Simulation summary

ScIrSi₃ [I4mm] was studied in r2SCAN, where its resistivity times mean free path, ρλ (in the basal plane) equals 20.16 10⁻¹⁶ Ω m², its resistivity times mean free path, ρλ (along c) equals 18.56 10⁻¹⁶ Ω m², its Poisson's ratio (Hill average) equals 0.352, its longitudinal speed of sound in a polycrystal equals 5.505 km/s, its transverse speed of sound in a polycrystal equals 2.631 km/s and its elastic Debye temperature equals 348.2 K. Within PBE, L12 NaPb₃ is found to have a lowest optical phonon at the zone centre (negative if imaginary) of 46.20 cm⁻¹. Within r2SCAN, AlB₂N₂P [P3m1] is found to have a lattice constant a of 2.987 Å, a lattice constant c of 7.422 Å, a density of 3.115 g/cm³, a mean distance to the nearest neighbour of 1.654 Å, a shortest distance from Al to its first shell of neighbours of 1.851 Å and a longest distance from Al to its first shell of neighbours of 1.851 Å. RuAl [P213] (on the lattice of PtAl) was studied in PBEsol, where its density of states within about 0.2 eV of the Fermi level equals 0.820 states/eV per atom. MgZnO₂ [R3m] was studied in LDA, where its calculated band gap equals 1.79 eV. Experiment gives Mg0.5Zn0.5O (alloy) a band gap of 4.5 eV (film, metastable solid solution). Within GW (G₀W₀@LDA), T2-MgAl₂C₂ (pressure: 4 GPa) is found to have a calculated smallest direct gap of 3.888 eV. Ti₂HfC₂N [I4mm] (keeping the Ti₂VC₂N lattice) was studied in LDA, where its calculated band gap equals 0.00 eV. zinc telluride [F4̄3m] (uniaxially strained by +1% along [111]) was studied in PBEsol, where its hole mass (harmonic mean over directions) equals 0.184 m_e, its shear modulus (Hill average) equals 24.10 GPa, its Young's modulus (Hill average) equals 62.43 GPa, its energy relative to the unstrained cell equals 0.401 meV/atom and its Poisson's ratio (Hill average) equals 0.295. Measurements on unstrained ZnTe (F-43m) find a shear modulus of 23.5 GPa, a Young's modulus of 61.1 GPa and a Poisson's ratio of 0.3. Measurements on unstrained ZnTe (zincblende, F-43m) find a hole mass of 0.65 m_e (300 K). Within revPBE+D3(BJ), w-boron monoarsenide is found to have a volume of 13.4 Å³/atom. In the lab, BAs (F-43m) shows a volume of 13.63 Å³/atom (diffraction). Within PET-OMAD-S (machine-learned potential), 2H-aluminium nitride (pressure: 1.5 GPa) is found to have a mean lattice thermal conductivity at 300 K of 312.9 W/(m K), a lattice thermal conductivity across the c axis at 300 K of 325.9 W/(m K), a lattice thermal conductivity along the c axis at 300 K of 286.8 W/(m K) and a mean lattice thermal conductivity at 300 K with a single isotope of each element of 313.3 W/(m K). As measured, AlN (P63mc) at ambient pressure has a thermal conductivity of 285 W/(m K) (295 K). As measured, AlN (wurtzite, P63mc) at ambient pressure has a thermal conductivity of 180 W/(m K) (ceramic) and a thermal conductivity of 260 W/(m K). Ti₃VCN₃ [P4mm] was studied in r2SCAN, where its density equals 5.482 g/cm³, its mean distance to the nearest neighbour equals 2.068 Å, its lattice constant a equals 2.988 Å, its lattice constant c equals 8.435 Å and its mean distance from the V site to its 6 nearest neighbours equals 2.106 Å. ε-ZrH2 [I4/mmm] (at 10 GPa) was studied in PBEsol (remark: without LO-TO splitting), where its highest zone-center phonon frequency equals 1376 cm-1. anatase-type SnO2 [I41/amd] was studied in LDA (remark: doubtful: it includes the strain energy of another functional's geometry), where its energy relative to the rutile structure equals 90.64 meV/atom. Ti₂RuAl [P4/mmm] (keeping the Ti₂RuCu lattice) was studied in PBEsol, where its resistivity times mean free path, ρλ (mean over directions) equals 10.45 10⁻¹⁶ Ω m², its resistivity times mean free path, ρλ (in the basal plane) equals 8.868 10⁻¹⁶ Ω m², its resistivity times mean free path, ρλ (along c) equals 16.26 10⁻¹⁶ Ω m², its Poisson's ratio (Hill average) equals 0.345, its longitudinal speed of sound in a polycrystal equals 6.737 km/s and its transverse speed of sound in a polycrystal equals 3.275 km/s. elemental lithium [Im3̄m] (-0.8% (001) biaxial strain) was studied in r2SCAN, where its resistivity times mean free path, ρλ (in the basal plane) equals 9.679 10⁻¹⁶ Ω m², its resistivity times mean free path, ρλ (along c) equals 9.696 10⁻¹⁶ Ω m², its energy relative to the unstrained cell equals -0.126 meV/atom and its mean in-plane stress, positive in tension equals 0.057 GPa. Within CHGNet 0.3.0 (machine-learned potential), CuAu-ordered GaAlAs2 [P-4m2] is found to have a volume of 23.7 Å³/atom.